Calculated properties

[DFT (PBE)] trigonal CoNiCu in P3m1, #156: total magnetic moment per atom = 0.71 μ_B/atom
[PET-OMat-S (machine-learned potential)] wurtzite MgTe in P63mc, +2% biaxial strain in the (0001) plane, other dimensions held: strain energy per atom = 6.519 meV per atom, average in-plane stress (tensile positive) = 1.470 GPa
[DFT (PBE)] monoclinic RhCu₂Al₆ in C2/m, #12 (remark: doubtful): DOS within ~0.2 eV of EF = 0.288 states/eV per atom
[PW91] monoclinic Ni₅Ge₃ in C2/c, #15, at 20 GPa: DOS within ~0.4 eV of EF = 0.515 states/eV per atom
[r2SCAN meta-GGA] α-Ge₃N₄: computed minimum vertical band gap = 2.751 eV
[PET-OMAD-S (machine-learned potential)] PdCu5 in C2/m, +1.6% biaxial strain in the (010) plane, other dimensions held: strain energy per atom = 6.522 meV per atom, average in-plane stress (tensile positive) = 5.303 GPa
[DFT (PBE)] tetragonal KLaSn₂O₆ in P4/mmm, #123, +1.5% biaxial strain in the (001) plane: out-of-plane strain normal to (001) = -0.853 %
[MACE-MPA-0 (machine-learned potential)] ilmenite-type MnSnO₃, +3% biaxial strain in the (0001) plane, other dimensions held: strain energy per atom = 26.62 meV per atom, average in-plane stress (tensile positive) = 10.52 GPa
[DFT (PBEsol)] orthorhombic Au₄NiIn₂Sn in Pmm2, #25: formation energy per atom = -0.05 eV atom⁻¹
[DFT (PBEsol)] Hf2TiMoSi4 in Pmmm, at 9 GPa (remark: doubtful): DOS within ~0.2 eV of EF = 0.565 states/eV per atom
[DFT-LDA] 4H-SiC, +0.5% biaxial strain in the (0001) plane: atomic volume = 10.2 Å^3/atom [observed: unstrained SiC (24-layer polytype, R3m): volume 10.37 Å³/atom (diffraction)]
[HSE06@PBE] LaAlO3 in Imma, +3.38% shear strain between [100] and [010]: computed minimum vertical band gap = 5.975 eV [observed: unstrained LaAlO3 (R-3c): band gap 5.6 eV (single crystal, optical measurement)]